Simulation summary

Calculations on Cu7Al2Ga2 [P-6m2] with MACE-MPA-0 (machine-learned potential) yield a lowest zone-center optical phonon frequency (negative if imaginary) of -47.39 1/cm.

With DFT (LDA), we obtain for Ti3Mo3C2N4 [P3m1] a density of electronic states g(E) within roughly 0.4 eV on either side of the Fermi level of 0.416 states/eV per atom.

With DFT-PBE, we obtain for Li2In3Sn2Pb [Pmmm] (+0.75% biaxial strain in the (001) plane) a calculated band gap of 0.00 eV.

With DFT-PBEsol, we obtain for Al4P3Sb [R3m] a density of electronic states g(E) within roughly 0.2 eV on either side of the Fermi level of 0.047 states/eV per atom.

With DFT-PBEsol, we obtain for Al2Se3 [R3] (remark: doubtful) a hole eff. mass (directional harmonic avg.) of 1.105 m_0.

Calculations on CoAl2 [P-3m1] with revPBE yield a total magnetic moment per atom of 0.20 μ_B/atom.

When Cu12As4S13 (I-43m) is measured, a = 10.19 Å (tetrahedrite, 298 K, X-ray diffraction) and the density is 4.642 g/cm³ (tetrahedrite, 298 K, X-ray diffraction). With DFT-PBEsol, we obtain for Cu12As4S13 tennantite a unit cell dimension a of 10.05 Å, a density of 4.841 g/cc, a mean nearest-neighbour distance of 2.228 Å, a d_min(Cu–first shell) of 2.204 Å and a distance from copper to the furthest atom in its first coordination sphere of 2.261 Å.

Experiment gives Sc3InC (Pm-3m) a = 4.54 Å (powder). With DFT-PBEsol, we obtain for antiperovskite Sc3InC [Pm-3m] a density of 4.750 g/cc, a mean nearest-neighbour distance of 2.440 Å, a unit cell dimension a of 4.506 Å and a mean distance between the scandium site and the 2 closest atoms of 2.253 Å.

With GFN1-xTB (tight binding), we obtain for Ga2AlPAs2 [Pm] (+2% biaxial strain in the (001) plane) a volume per atom of 23.4 Å^3/atom.

Calculations on ZrMoN2 [P-3m1] ([1-100] axis strained uniaxially by -1%) with DFT-PBE yield a ⟨ε⊥⟩ of 0.239 %.

Calculations on MoSTe [R3m] with r2SCAN+rVV10 yield an elastic modulus C33 of 49.82 GPa, an elastic modulus C44 of 15.63 GPa and a Poisson's ratio (Voigt–Reuss–Hill average) of 0.233.

Calculations on CoPtAl2 [P4/mmm] with MS2 yield a calculated band gap of 0.00 eV.

With DFT-PBEsol, we obtain for Sr2TiMnO6 [P4/mmm] ([100] axis strained uniaxially by +2%) (remark: not the ground state) a total magnetic moment per atom of 0.30 μ_B/atom.

With DFT-PBEsol, we obtain for NaCdP [P6_3mc] a B0 of 33 GPa.

Calculations on SnSiC2 [P3m1] with MACE-MPA-0 (machine-learned potential) (remark: without LO-TO splitting) yield a highest optical phonon frequency at Γ of 935 1/cm.

With DFT-PBEsol, we obtain for Zn2SiO4-II (+3.6% [001] uniaxial strain, lateral dimensions fixed) a mean nearest-neighbour distance of 1.751 Å, a d_min(O–first shell) of 1.659 Å and a distance from oxygen to the furthest atom in its first coordination sphere of 1.659 Å.

With DFT-PBEsol, we obtain for ZrSi4Ge5 [Imm2] a volume per atom of 22.7 Å^3/atom.

With TASK, we obtain for CuAlCr4S8 [F-43m] (at a pressure of 12 GPa) a total magnetic moment per atom of 0.86 μ_B/atom.

With DFT (r2SCAN), we obtain for Sr2LuMn3O7 [Pmmm] a largest atomic spin magnetic moment of 4.090 μB.

Calculations on Mg2AgZn [Fm-3m] (at a pressure of 8 GPa) with DFT (LDA) yield a volume per atom of 15.2 Å^3/atom.

With DFT-PBEsol, we obtain for CoPd3Ge2Si2 [Pm] a volume per atom of 14.4 Å^3/atom.

With PBE+D3(BJ), we obtain for VI2 [P-3m1] a volume per atom of 30.7 Å^3/atom.

Calculations on Ga2Ir [P4/mmm] with DFT-PBE yield an E_f of -0.29 eV/atom.

Calculations on Ni4GeSi3 [Pm] with DFT-PBE yield an E_f of -0.44 eV/atom.

Calculations on CoNiSi4 [R-3m] ((0001) plane strained biaxially by +2%) with LDA (VWN) yield a density of electronic states g(E) within roughly 0.2 eV on either side of the Fermi level of 0.199 states/eV per atom.

With rev-vdW-DF2, we obtain for NbW3S7Se [P3m1] ([11-20] axis strained uniaxially by -0.8%) a volume per atom of 18.5 Å^3/atom.

Calculations on a nanosheet of TlF with DFT-PBEsol (remark: doubtful) yield a hole eff. mass (directional harmonic avg.) of 0.994 m_0.

Calculations on Eu4Ag3InAs4 [P-6m2] with MACE-MPA-0 (machine-learned potential) yield a shear modulus (VRH average) of 18.20 GPa, a Young's modulus E in the Hill approximation of 48.66 GPa, an elastic modulus C11 of 87.56 GPa, an elastic modulus C12 of 55.62 GPa, an elastic modulus C13 of 35.10 GPa and an elastic modulus C33 of 51.24 GPa.

As measured, Al0.5Ga1.5O3 (alloy, monoclinic beta, C2/m) has a band gap of 5.15 eV (film, XPS energy loss onset). Calculations on Ga3AlO6 [Cm] with HSE06@PBE yield a calculated band gap of 4.19 eV.

With MACE-MPA-0 (machine-learned potential), we obtain for Mg2HfSnO6 [I4/m] (remark: without LO-TO splitting) a highest optical phonon frequency at Γ of 883 1/cm.

Calculations on Co2RhNiP2 [P-62m] with DFT-PBE yield a total magnetic moment per atom of 0.14 μ_B/atom.

Calculations on SrCd2F6 [P-3m1] (on the lattice of SrCa2F6) with HSE06@PBE yield a calculated Eg (direct) of 6.144 eV.